Task: estimate the DFT-PBE result for a neutral Ti-site vacancy (next to 3 C and 3 N) in CN2Ti3 (#164) (24-atom cell, from the pure elements).
Answer: formation enthalpy 5.29 eV

Q: What does DFT (r2SCAN) give for Fe2Ni3Pt3 (#99)?
A: The mean density of states in a window of roughly ±0.4 eV centred on EF is 0.656 states/eV per atom, the electron spin polarization in an energy window around EF is -51.63 % and the highest spin moment of any atom is 3.354 Bohr magnetons.

Task: estimate the optB88-vdW result for a sheet of Hf2TiSe6 (C2/m) (1 layer).
Answer: CBM depth below vacuum 5.47 eV

Task: estimate the DFT (LDA) result for CNTi2 (#166).
Answer: mean density of states in a window of roughly ±0.4 eV centred on EF 0.317 states/eV per atom

Q: What does DFT-PBE give for the (001) surface plane of Si6VW2 (#69) (6.8 Å film)?
A: The surface energy γ is 2.23 J m-2.

Task: estimate the DFT (LDA) result for ordered Sn0.25Ge0.75 (#156).
Answer: mean density of states in a window of roughly ±0.4 eV centred on EF 0.115 states/eV per atom

Q: What does r2SCAN+rVV10 give for a sheet of CdI2-type HfSe2 (1 layer)?
A: The ionization potential is 5.90 eV.

Q: What does PET-OMat-S (machine-learned potential) give for MnP-type PdGe (Pnma)?
A: The volume per atom is 16.6 Å³ per atom.
As measured, it has a volume of 15.75 Å³/atom (diffraction).

Q: What does DFT (LDA) give for LiNaNbS6Ta (#146) (remark: doubtful: it includes the strain energy of another functional's geometry)?
A: The E_mix (ref. Li2TaNbS6 and Na2TaNbS6, both R3) is 12.24 meV per atom.

Q: What does GW (G₀W₀@PBEsol) give for As2BrClGa4 (#6)?
A: The computed energy band gap is 1.31 eV.

Task: estimate the PBEsol+U result for the (110) surface plane of OZn (#216) (9.7 Å film) (remark: doubtful: it includes the strain energy of another functional's geometry).
Answer: surface energy γ 1.08 J m-2

Task: estimate the revPBE result for AuCuSn8 (#21) (remark: doubtful: it includes the strain energy of another functional's geometry).
Answer: E_f 0.05 eV per atom

Task: estimate the DFT (r2SCAN) result for a (0001) film of Ti (about 9 Å thick, with Ag for the outermost Ti).
Answer: work function φ 3.79 eV

Task: estimate the DFT-PBE result for the (0001) surface of β-Ge3N4 (P63/m) (4.7 Å film).
Answer: average nearest-neighbour interatomic distance 1.800 angstrom, film thickness t from the outermost nuclear positions 3.829 angstrom and shortest nearest-neighbor distance 1.742 angstrom

Task: estimate the DFT (LDA) result for the (11-20) surface plane of ordered Ga0.5Al0.5N (#166) (4.4 Å film) (remark: doubtful: it includes the strain energy of another functional's geometry).
Answer: surface energy γ 2.99 J m-2

Q: What does HSE06@PBE give for a neutral S interstitial in ordered WS0.5Se1.5 (#156) (24-atom cell)?
A: The computed width of the largest electronic gap close to EF is 0.961 eV and the computed energy separation between the highest filled and lowest empty states is 0.961 eV.

Task: estimate the DFT-PBEsol result for the (100) surface plane of AlAs2Ga2Sb (#31) (8.2 Å film).
Answer: CBM depth below vacuum 4.13 eV

Task: estimate the HSEsol result for the (110) surface plane of ordered Mg0.75Zn0.25O (#123) (10.6 Å film).
Answer: computed energy band gap 4.05 eV

Task: estimate the PBE+D4 result for AsAuCu2S4 (#111).
Answer: volume per atom 19.5 Å³ per atom

Task: estimate the PBE+D3(BJ) result for a sheet of GaIn2SSe2 (#8) (1 layer).
Answer: E_f -0.47 eV per atom

Task: estimate the DFT-PBEsol result for the (11-20) surface plane of ordered Cd0.2Zn0.8S (#160) (5.8 Å film).
Answer: CBM depth below vacuum 3.70 eV

Task: estimate the hybrid DFT (HSE06) result for Hf-site Ga in Ba3Hf2O9Zr (#123) (1 in 4).
Answer: computed width of the largest electronic gap close to EF 4.657 eV, computed energy separation between the highest filled and lowest empty states 0.000 eV and highest spin moment of any atom 0.115 Bohr magnetons

Task: estimate the PBE+D3(BJ) result for the (0001) surface plane of Al2Sn (#180) (13.0 Å film).
Answer: mean density of states in a window of roughly ±0.2 eV centred on EF 0.470 states/eV per atom

Q: What does DFT (r2SCAN) give for the (11-20) surface plane of MgN2Si (#166) (4.2 Å film)?
A: The surface energy γ is 2.86 J m-2.